Q: What does MS2 give for Sc5Ga3 (P63/mcm)?
A: The cell volume per atom is 20.8 A^3/atom.

Q: What does r2SCAN+D4 give for Li2GeO3 (Cmc21)?
A: The cell volume per atom is 10.4 A^3/atom.
In experiments on it, the volume is 10.66 Å³/atom (diffraction).

Task: estimate the PBE result for TaCl3 (C2/m).
Answer: cell volume per atom 27.5 A^3/atom
Experimentally, TaCl3 (Fd-3m) has a volume of 41.17 Å³/atom (diffraction).

Q: What does r²SCAN give for K2SiO3 (P21/c)?
A: The cell volume per atom is 16.7 A^3/atom.
As measured, it has a volume of 16.80 Å³/atom (diffraction).

Task: estimate the B3LYP result for C40 TaSi2.
Answer: cell volume per atom 14.9 A^3/atom
In the lab, it shows a volume of 14.47 Å³/atom (diffraction).

Task: estimate the rVV10 result for LiF (Fm-3m).
Answer: cell volume per atom 8.2 A^3/atom
In experiments on it, the volume is 8.17 Å³/atom (diffraction).

Q: What does PET-OMat (a learned potential that was trained on PBE), at its own relaxed structure and not DFT's give for Tl2Te (C2/c)?
A: The cell volume per atom is 36.3 A^3/atom.
Experimentally, it has a volume of 32.68 Å³/atom (293 K, diffraction).

Q: What does PBEsol give for K2CuNbS4 (Fddd)?
A: The cell volume per atom is 25.5 A^3/atom.
In the lab, it shows a volume of 26.50 Å³/atom (diffraction).